DFT results

r²SCAN predicts that PtTi8As4Te8 (R-3m) has a mean atomic volume of 22.2 Å³ per atom.
r²SCAN gives monoclinic Hf2Zn2GeSi (C2/m) a mean atomic volume of 16.5 Å³ per atom.
r2SCAN+rVV10 gives monoclinic Cs8TlPb8Br23 (Cm) a mean atomic volume of 39.7 Å³ per atom.
In experiments on KLaTe2 (R-3m), the volume is 38.36 Å³/atom (diffraction). r2SCAN+rVV10 gives rhombohedral KLaTe2 (R-3m) a mean atomic volume of 38.4 Å³ per atom.
r2SCAN+U gives triclinic Y7Cu16WO32 (P1) a mean atomic volume of 10.7 Å³ per atom.
HSE gives Ho2Ti2O7 pyrochlore a mean atomic volume of 11.5 Å³ per atom.
r²SCAN gives cubic Hf4ReOs3 (Im-3m) a mean atomic volume of 17.1 Å³ per atom.
r²SCAN predicts that tetragonal Sc33GeN31 (P4mm) has a mean atomic volume of 11.8 Å³ per atom.
r2SCAN+U gives NiTi11O24 (Pmma) a mean atomic volume of 10.3 Å³ per atom.
r2SCAN+U predicts that tetragonal BaFeO2 (P4/mmm) has a mean atomic volume of 15.8 Å³ per atom.
r²SCAN predicts that monoclinic Th3HfO8 (P2_1/c) has a mean atomic volume of 14.1 Å³ per atom.
r²SCAN predicts that tetragonal MgCdTe2 (I-42d) has a mean atomic volume of 34.5 Å³ per atom.
When AgPS3 (C2/m) is measured, the volume is 21.13 Å³/atom (diffraction). r2SCAN+rVV10 gives tetragonal AgPS3 (P4_2/mnm) a mean atomic volume of 23.3 Å³ per atom.
Measurements on Mg2GeO4 (Fd-3m) find a volume of 10.01 Å³/atom (diffraction). HSE predicts that Mg2GeO4 (Pnma) has a mean atomic volume of 10.9 Å³ per atom.
r²SCAN gives rhombohedral IrPd6Pt18Cu7 (R32) a mean atomic volume of 14.5 Å³ per atom.
In the lab, As4S3 (Pnma) shows a volume of 26.08 Å³/atom (diffraction). r²SCAN predicts that dimorphite (As4S3) (Pnma) has a mean atomic volume of 28.6 Å³ per atom.
r²SCAN predicts that TlYZnS3 (Cmcm) has a mean atomic volume of 24.8 Å³ per atom.
r²SCAN gives rhombohedral LiTlBa2Mg4W2O8(PO4)4 (R3) a mean atomic volume of 12.8 Å³ per atom.
r2SCAN+rVV10 gives cubic Ru2TaIn (Fm-3m) a mean atomic volume of 15.7 Å³ per atom.
r2SCAN+rVV10 gives tetragonal Ag2HgGeTe4 (I-4) a mean atomic volume of 31.7 Å³ per atom.
LDA gives orthorhombic Mg5Rh2Pd (Immm) a mean atomic volume of 15.4 Å³ per atom.
r²SCAN predicts that tetragonal MnRu2Ga3 (P4/nmm) has a mean atomic volume of 13.7 Å³ per atom.
r²SCAN predicts that tetragonal Cs2CuPdI5 (P4/mmm) has a mean atomic volume of 39.7 Å³ per atom.
r²SCAN predicts that FeAl7Ta16O48 (Cmmm) has a mean atomic volume of 10.8 Å³ per atom.